Calculated properties

According to G0W0+BSE, anatase-type SnO2 has a refractive index at 589 nm with excitons of 2.038. Experiment gives SnO2 (P42/mnm) a refractive index of 2 (mean index).
At the HSE06+BSE level, ZnMnS2 (#115) shows a refractive index at 589 nm with excitons of 2.708.
At the HSE06+BSE level, α-Ga2O3 (#167) (-3.6% biaxial strain in the (10-10) plane) shows a refractive index at 589 nm with excitons of 2.059. Measurements on Ga2O3 (R-3c) find a refractive index of 2.01 (film, 269 nm, at 633 nm, spectroscopic ellipsometry).
At the HSE06+BSE level, Zn2MgO3 (#119) (-2% biaxial strain in the (001) plane) shows a refractive index at 589 nm with excitons of 2.066.